Calculated properties

We ran DFT (LDA) on trigonal aluminum tin telluride (AlSnTe3) (space group P-31m) and found that its theoretical smallest direct gap is 0.604 eV.
When trigonal CsRbLiAlH6 (space group P3m1) is calculated with DFT-r2SCAN, the volume per atom is 15.5 A^3/atom.
When tetragonal LaCuAl3 intermetallic (space group I4mm) is calculated with DFT-PBEsol, the near-Fermi-level density of states (DOS, window half-width ≈ 0.2 eV) is 0.280 states/eV per atom, the polarization-averaged intraband plasma energy is 4.225 eV, the ab-plane unscreened plasma frequency is 4.443 eV, the ħω_p,c is 3.752 eV, the direction-averaged ρλ is 20.21 10⁻¹⁶ Ω m² and the basal-plane ρλ is 18.78 10⁻¹⁶ Ω m².
We ran DFT-r2SCAN on hexagonal hafnium palladium germanide (HfPdGe) (space group P63mc) and found that its cell parameter a is 4.269 angstrom, its c-axis length is 6.628 angstrom, its density is 11.35 g/cm3 and its nearest-neighbor distance averaged over all atoms is 2.613 angstrom.
When monoclinic As4Se5 (space group P21/m) (external pressure of 1.5 GPa) is calculated with rVV10 (remark: without LO-TO splitting), the ω_max(Γ) is 232 1/cm.
When trigonal titanium zirconium tantalum sulfide (TiZrTaS6) (space group P3m1) is calculated with r2SCAN+D3(BJ), the stiffness matrix element C33 is 45.92 GPa, the stiffness matrix element C44 is 13.64 GPa and the Poisson's ratio (Hill) is 0.215.
When Ba2SrInN (space group P4/mmm) is calculated with MACE-MPA-0 (machine-learned potential), the stiffness matrix element C44 is 21.64 GPa, the Poisson's ratio (Hill) is 0.282, the speed of sound (longitudinal, polycrystalline) is 3.292 km/s, the transverse wave speed cT in a polycrystalline solid is 1.815 km/s and the Debye temperature (elastic) is 185.2 K.
When cubic TiAl intermetallic (space group Fd-3m) is calculated with PBEsol+DMFT, the largest long-lived d-shell local moment in the paramagnetic state is 0.624 Bohr magnetons, the largest equal-time local magnetic moment of any d shell is 1.770 Bohr magnetons and the quasiparticle mass renormalisation is 1.553.
We ran DFT-HSE06 on hexagonal tin zinc nitride (Sn2ZnN) (space group P63/mmc) and found that its volume per atom is 18.1 A^3/atom.
We ran DFT-r2SCAN on trigonal In2Ga2NSb3 (space group P3m1) (remark: without LO-TO splitting) and found that its ω_max(Γ) is 508 1/cm.
When GaAl2P2Sb (space group Imm2) is calculated with PET-OMAD-S (machine-learned potential), the Debye temperature (elastic) is 358.7 K.
When hexagonal calcium zinc germanide (CaZnGe) (space group P63/mmc) is calculated with DFT-PBEsol, the cell parameter a is 4.247 angstrom, the c-axis length is 8.051 angstrom, the density is 4.702 g/cm3 and the nearest-neighbor distance averaged over all atoms is 2.692 angstrom.
When tetragonal Zn3SSe2 (space group I-4m2) (under biaxial strain of +1.6% in the (001) plane) is calculated with PBEsol on HSE06 bands with spin–orbit coupling, the isotropically averaged electron mobility μe at 300 K is 580.8 cm² V⁻¹ s⁻¹, the mean μe in the strained plane at 300 K is 584.3 cm² V⁻¹ s⁻¹, the electron mobility μe normal to the strain plane at 300 K is 573.8 cm² V⁻¹ s⁻¹, the Tr(μh)/3 at T = 300 K is 58.22 cm² V⁻¹ s⁻¹, the μp (∥ strained plane, avg., 300 K) is 56.50 cm² V⁻¹ s⁻¹ and the hole mobility perpendicular to the strained plane at 300 K is 61.65 cm² V⁻¹ s⁻¹.
When 4H-Ge (space group P63/mmc) (under biaxial strain of +1.2% in the (11-20) plane) is calculated with GFN1-xTB (tight binding), the theoretical E_gap is 0.00 eV.
We ran PET-MAD-S 1.6 (machine-learned potential) on YGaP2 (space group P-4m2) (remark: doubtful: the cell is unstable against strain in DFT) and found that its stiffness matrix element C11 is 105.9 GPa, its stiffness matrix element C12 is 28.30 GPa, its stiffness matrix element C13 is 54.86 GPa, its stiffness matrix element C33 is 112.8 GPa and its stiffness matrix element C44 is -20.87 GPa.
Experimentally, GaS (P63/mmc) has an electron mobility of 25 cm²/(V s) (single crystal, 298 K, Hall mobility, n-type, under illumination, photo-Hall effect). Experimentally, unstrained GaS (P63/mmc) has a hole mobility of 80 cm²/(V s) (295 K). We ran PBEsol on HSE06 bands with spin–orbit coupling on beta-GaS (space group P63/mmc) (-2.25% uniaxial strain along [0001]) and found that its isotropically averaged electron mobility μe at 300 K is 56.29 cm² V⁻¹ s⁻¹, its μn (∥ stress, 300 K) is 42.34 cm² V⁻¹ s⁻¹, its average electron mobility perpendicular to the stress at 300 K is 63.27 cm² V⁻¹ s⁻¹, its Tr(μh)/3 at T = 300 K is 95.76 cm² V⁻¹ s⁻¹, its μp (∥ stress, 300 K) is 217.7 cm² V⁻¹ s⁻¹ and its mean hole mobility transverse to the applied stress at 300 K is 34.78 cm² V⁻¹ s⁻¹.
We ran MACE-MPA-0 (machine-learned potential) on rhombohedral In5AlP2As4 (space group R3) and found that its volume per atom is 27.4 A^3/atom.
When LaYAl2In2 (space group P-3m1) is calculated with DFT-r2SCAN (remark: without LO-TO splitting), the ω_max(Γ) is 285 1/cm.
When trigonal TiMo3Si2C6 (space group P3m1) (uniaxially strained by +1.5% along [0001]) is calculated with HISS+SOC, the near-Fermi-level density of states (DOS, window half-width ≈ 0.4 eV) is 0.278 states/eV per atom, the strain energy per atom is 3.091 meV/atom and the tension-positive uniaxial stress is 5.356 GPa.
When rhombohedral ordered Sr0.5Ca0.5S (space group R-3m) is calculated with DFT-PBEsol (remark: doubtful), the Tr(κL)/3 at 300 K is 8.846 W/(m K), the c-axis component of the lattice thermal conductivity tensor at 300 K is 7.767 W/(m K) and the isotropic average of the lattice thermal conductivity tensor at 300 K in the absence of isotopic disorder is 9.064 W/(m K).
We ran DFT-HSE06 on cubic Cu5Sn intermetallic (space group F-43m) and found that its ΔHf is 0.03 eV/atom.
When orthorhombic MoCu5 intermetallic (space group Cmmm) is calculated with EAM (force field) (remark: doubtful: it relaxed to a cell whose proportions differ from the given one's by over 8%), the volume per atom is 13.4 A^3/atom.
When monoclinic calcium aluminum gallium arsenide (Ca3AlGaAs4) (space group C2) is calculated with MGGAC, the me* is 0.56 m₀.
When ZrW3S7Se (space group P3m1) is calculated with DFT (LDA), the volume per atom is 17.7 A^3/atom.